Calculated properties

formula & space group & system & method & result & expt. \\
\hline
Ti10Ga3As3 & P-62m & neutral Ti vacancy (next to 3 As, 3 Ga and 2 Ti), 48-atom cell, from the pure elements & PBEsol & formation energy E_f 2.32 eV & - \\
Br₆Cs₂NaTi (110) & No. 225 & d_slab = 15.4 Å & LDA & calculated E_gap 0.00 eV & - \\
PtAg3 & Pm-3m & Zn substituting for Pt, 1 in 8 & HSE06 & near-Fermi-level density of states (DOS, window half-width ≈ 0.4 eV) 0.204 states/eV per atom & - \\
Cl₆Cs₂FeNa & No. 139 & - & r2SCAN+rVV10 & maximum local spin moment 4.066 μB & Cl6Cs2FeNa (Fm-3m): ordered moment = 3.4 μB (for Fe, 1.5 K, neutron powder diffraction) \\
In₄PdY₅ (101) & No. 123 & d_slab = 13.8 Å & r2SCAN+D3(BJ) & WF 3.66 eV & - \\
K2NiF4-type Ca₂O₄Si & - & Sb on the Ca site (SbCa), substitution level 1/10 & B3PW91 & total magnetization of the cell 1 μB; maximum local spin moment 0.523 μB & - \\
CoPt4Ni & P4/mmm & (110) surface, 7.7 Å film & r2SCAN & calculated E_gap 0.00 eV & - \\
AgSbTe₂ & No. 164 & neutral Ag-on-Sb antisite defect (AgSb) (site 2 of 2), simulation box of 36 atoms & PBEsol & near-Fermi-level density of states (DOS, window half-width ≈ 0.4 eV) 0.450 states/eV per atom & - \\